First-principles data

Q: What does DFT-r2SCAN give for Hf4BN3 (C2/m, no. 12) (remark: 95% if the elements aren't told apart)?
A: The proportion of the equilibrium particle surface occupied by the dominant facet type is 63 %.

Q: What does DFT-r2SCAN give for gold (NM calculation)?
A: The atomic volume is 17.6 A^3/atom.
In experiments on Au (Fm-3m), the volume is 16.88 Å³/atom (293 K, diffraction).

Q: What does DFT-r2SCAN give for MgZrNi4 (F-43m)?
A: The B0 is 167 GPa.

Task: estimate the DFT-r2SCAN result for Cu2RbI3 (Pnma, no. 62).
Answer: B0 14 GPa

Q: What does DFT-HSE06 give for MoTm2O6 (C2/c, no. 15) (remark: 4f levels left out)?
A: The calculated minimum direct band gap is 3.29 eV.

Q: What does DFT-HSE06 give for chalcopyrite cadmium silicon phosphide?
A: The calculated minimum direct band gap is 2.01 eV and the calculated band gap with SOC is 2.01 eV.
Measurements on CdSiP2 (I-42d) find a smallest direct gap of 2.65 eV (298 K) and a band gap of 2.2 eV (chalcopyrite, 0 K).

Task: estimate the r²SCAN+rVV10 result for the (100) surface plane of AgTlTe (Pnma, no. 62).
Answer: IP 4.37 eV

Task: estimate the DFT-r2SCAN result for Nb2SmN4 (Pnma, no. 62).
Answer: D_calc 7.72 g/cc, ΔE vs. competing phases 65 meV/atom and Fermi-level density of states 0.35 per eV per atom